crystal & space group & system & theory & remark & result & lab value \\
\hline
Mg4SSe3 & P3m1, trigonal & - & PET-OMat-S (machine-learned potential) & - & bulk modulus K 47 GPa & - \\
SrSnSb2O8 & C2/m, monoclinic & - & B3PW91 & - & calculated Eg^dir 3.666 eV & - \\
MgCd5S4Te2 & P3m1, trigonal & - & SCAN & doubtful: it includes the strain energy of another functional's geometry & ΔHf -0.76 eV per atom & - \\
rhombohedral LaNiO3 & - & +1.2% [1-100] uniaxial strain & r²SCAN & doubtful: the differences between the cells may be largely numerical noise or rounding & density of electronic states g(E) within roughly 0.2 eV on either side of the Fermi level 0.293 states/eV per atom & - \\
RbLi2InF6 & R-3, rhombohedral & - & r²SCAN & - & mean atomic volume 15.8 A^3/atom & - \\
Ta6W5Nb & Immm, orthorhombic & - & PBEsol & - & density of electronic states g(E) within roughly 0.4 eV on either side of the Fermi level 0.848 states/eV per atom; Voigt–Reuss–Hill shear modulus 70.64 GPa; Young's modulus E in the Hill approximation 193.6 GPa; polycrystalline Poisson's ratio ν (Hill average) 0.370; longitudinal wave velocity of the polycrystalline aggregate 4.439 km s⁻¹; transverse acoustic velocity vT in polycrystalline form 2.014 km s⁻¹ & - \\
Cd2ZnSSe2 & Cmc21, orthorhombic & +2.4% [100] uniaxial strain & PBEsol & - & mean atomic volume 25.1 A^3/atom & - \\
CoPd & Pmma, orthorhombic & +3% (001) biaxial strain & PBEsol & - & density of electronic states g(E) within roughly 0.2 eV on either side of the Fermi level 1.210 states/eV per atom; mean magnitude of the group velocity on the Fermi surface 2.477 10⁵ m/s; spin polarization ratio near the Fermi energy -77.17 %; highest spin magnetic moment among all atomic sites 1.935 Bohr magnetons; MAE (positive for easy axis) 0.020 meV atom⁻¹; E_MCA/V (easy axis positive) 0.241 MJ/m³ & unstrained CoPd (phase not stated): ordered moment 1.97 μB (for Co, neutron diffraction) \\
Mo2Ru7Co & P3m1, trigonal & - & LDA & doubtful: it includes the strain energy of another functional's geometry & ΔHf 0.08 eV per atom & - \\
Co3Ir2Si5 & C2/m & -1.6% uniaxial strain along [100] & PET-MAD-S 1.6 (machine-learned potential) & - & strain energy per atom 2.007 meV atom⁻¹; uniaxial tensile stress (negative in compression) -3.242 GPa & - \\
Ti2RhCu3Al2 & P3m1, trigonal & - & PBEsol & - & density of electronic states g(E) within roughly 0.2 eV on either side of the Fermi level 0.604 states/eV per atom & - \\
NaAlSiO4 & I-4, tetragonal & ordered, space group I-4, 100% unlike pairs & PBEsol & - & mean atomic volume 13.5 A^3/atom & NaAlSiO4 (P32): volume 13.44 Å³/atom (300 K, diffraction) \\
VFeCoAg & Pmmm, orthorhombic & - & PBEsol & doubtful & polycrystalline Poisson's ratio ν (Hill average) 0.272; longitudinal wave velocity of the polycrystalline aggregate 5.823 km s⁻¹; transverse acoustic velocity vT in polycrystalline form 3.259 km s⁻¹; Debye temperature ΘD from the average sound velocity 466.9 K & - \\
Ti8Ni & I4/mmm & - & BLYP & doubtful: it includes the strain energy of another functional's geometry & ΔHf -0.02 eV per atom & - \\
L12 Fe3Ga & - & -2.25% uniaxial deformation along [111], cell otherwise fixed & r²SCAN+SOC & - & magnetization M 1.79 μ_B/atom & - \\
C2H4O2SSe & Pc, monoclinic & - & HSE06+D3 & - & calculated energy band gap 4.42 eV & - \\